Calculated properties

Formula, Symmetry, Case, Functional, Remark, Result, lab value
InGaMgO₄, "R3m, no. 160", -, PBEsol, -, E_f -2.07 eV per atom, -
(10-10) hexagonal gallium nitride surface, -, 11.0 Å thick film, PBEsol, -, computed VBM–CBM gap 1.60 eV, "bulk GaN (hexagonal, P63mc): band gap = 3.4 eV"
(100) BaMg₂Pb₂ surface, "P4/nmm, no. 129", 9.9 Å thick film, PBE, -, electronic DOS in a window of about ±0.2 eV centered on the Fermi energy 0.372 states/eV per atom, -
Ga₇As₂P₂Sb₃, "P1, no. 1", -, PET-OMAD-S (machine-learned potential), -, longitudinal acoustic velocity (polycrystalline average) 4.519 km s⁻¹; aggregate shear-wave velocity V_S 2.591 km s⁻¹; Θ_D (elastic) 296.6 K, -
(001) titanium dioxide surface, "Pnma, no. 62", 18.0 Å thick film, LAK, -, electron affinity (EA) 3.75 eV, "TiO2 (rutile, P42/mnm): electron affinity = 3.9 eV (approximate)"
Co₂Cu, "P-3m1, no. 164", "Ni on the Co site, 1 out of 18", PBEsol, -, lattice parameter along the a axis 2.464 Å; cell parameter along the c axis 6.104 Å; mean distance between the dopant and its 12 nearest neighbours 2.465 Å; relative change in volume per atom 0.110 %, -
(11-20) 4H-zinc sulfide surface, -, 3.8 Å thick film, PBEsol, -, ionization energy 6.20 eV, ZnS (phase not stated): ionisation energy = 7.5 eV (photothreshold)
perovskite potassium magnesium fluoride, "Pm-3m, no. 221", "neutral K-site vacancy, simulation box of 40 atoms", r2SCAN, -, mean outward relaxation of the nearest neighbours around the defect 0.069 Å; largest host-atom relaxation distance 0.069 Å, -
TaMoS₄, -, 2D form, LDA (VWN), -, electronic DOS in a window of about ±0.4 eV centered on the Fermi energy 0.433 states/eV per atom, -
(11-20) Mg₃SSe₂ surface, "P3m1, no. 156", 4.1 Å thick film, LDA, -, ionization energy 6.29 eV, -
scandium oxide, "Pbcn, no. 60", -, PBE, -, mean atomic volume 11.6 Å^3/atom, Sc2O3 (Ia-3): volume = 11.92 Å³/atom (diffraction)
BaFe₂S₃, "Cmcm, no. 63", -, MACE-MPA-0 (machine-learned potential), -, mean atomic volume 20.4 Å^3/atom, volume = 21.70 Å³/atom (diffraction)
(11-20) GePb₃C₃Sn surface, "P3m1, no. 156", 7.9 Å thick film, PBEsol, -, surface formation energy 0.83 J/m², -
ordered Sn₀.₃₇₅Si₀.₆₂₅, "P1, no. 1", -, SCAN, -, effective mass of electrons 0.24 m0, -
(11-20) ZnSnAsSb surface, "R3m, no. 160", 10.6 Å thick film, rev-vdW-DF2, -, electron affinity (EA) 4.54 eV, -
FeSi-type OsSi, P213, "(001) surface, 4.8 Å film", PBE, -, work function Φ 4.97 eV, -
(11-20) InScZnO₄ surface, "R3m, no. 160", 5.1 Å thick film, PBEsol, -, surface formation energy 1.19 J/m², -
hafnium silicon selenide, "P4/nmm, no. 129", "Br on the Se site, doped at 1 in 16, biaxially strained by -1% in the (001) plane", PBEsol, -, lattice parameter along the a axis 3.552 Å; cell parameter along the c axis 8.345 Å; mean distance between the dopant and its 4 nearest neighbours 2.760 Å; relative change in volume per atom 0.352 %, -
ordered TaWGe₁.₅Si₂.₅, "Pm, no. 6", "Al on the Si site (site 4 of 5), 20% Al doping", rSCAN, -, electronic DOS in a window of about ±0.4 eV centered on the Fermi energy 0.277 states/eV per atom, -
orthorhombic palladium monosilicide, -, -, PBEsol, -, lattice parameter along the a axis 5.551 Å; b-axis lattice constant 3.456 Å; cell parameter along the c axis 6.085 Å; density 7.653 g/cm³; mean nearest-neighbour distance 2.432 Å; minimum atomic pair distance r_min 2.432 Å, "a = 5.65, b = 3.4, c = 6.15 Å (powder, X-ray diffraction, on the paper's own axes), density = 7.62 g/cm³ (MnP type, X-ray density)"
tungsten disulfide, -, "Te on the S site in a sheet, 1 out of 24", PW91, doubtful, ionization energy 5.74 eV, -
LiCr₃O₈, "Pnnm, no. 58", "neutral Cr-site vacancy (4-fold site), supercell size: 48 atoms, reference: pure elements", r2SCAN, not the ground state, E_form 9.29 eV, -
(001) VCr₂O₆ surface, "P4₂/mnm, no. 136", 8.6 Å thick film, rSCAN, -, work function Φ 4.82 eV, -
SnO2, P3221, "neutral O vacancy, 27-atom cell, Sn-rich", PET-OMAD-S (machine-learned potential), -, E_form 0.21 eV, -
(110) gold surface, "Fm-3m, no. 225", 17.3 Å thick film, PW91, doubtful: it includes the strain energy of another functional's geometry, surface formation energy 0.87 J/m², "Au (fcc, Fm-3m): mean surface energy = 1.4 J/m²"
ordered Hf₀.₂₅Zr₀.₂₅Ti₀.₅Si₂, "Amm2, no. 38", -, PBEsol, -, electronic DOS in a window of about ±0.4 eV centered on the Fermi energy 0.274 states/eV per atom, -
(100) molybdenum diarsenide surface, "C2/m, no. 12", 4.0 Å thick film, PBE, -, work function Φ 4.49 eV, -
HfZrTi₄N₆, "C2/m, no. 12", "neutral Ti-site vacancy (site 1 of 2), supercell size: 24 atoms, reference: pure elements", LDA, doubtful: it includes the strain energy of another functional's geometry, E_form 4.36 eV, -
(110) silica surface, "I-4, no. 82", 18.8 Å thick film, r2SCAN, doubtful: it includes the strain energy of another functional's geometry, surface formation energy 1.79 J/m², "SiO2 (amorphous): mean surface energy = 0.26 J/m² (296 K, total surface energy (enthalpy), heat of solution)"
(100) CaMgH₄ surface, "P2₁/m, no. 11", 11.5 Å thick film, HSE06@PBE, -, ionization energy 6.48 eV, -
R8 germanium, "R-3, no. 148", -, PBE, -, electronic DOS in a window of about ±0.2 eV centered on the Fermi energy 0.137 states/eV per atom, -
Ti₄Nb₃Al₉, "P4/mmm, no. 123", -, LAK, -, electronic DOS in a window of about ±0.4 eV centered on the Fermi energy 0.547 states/eV per atom, -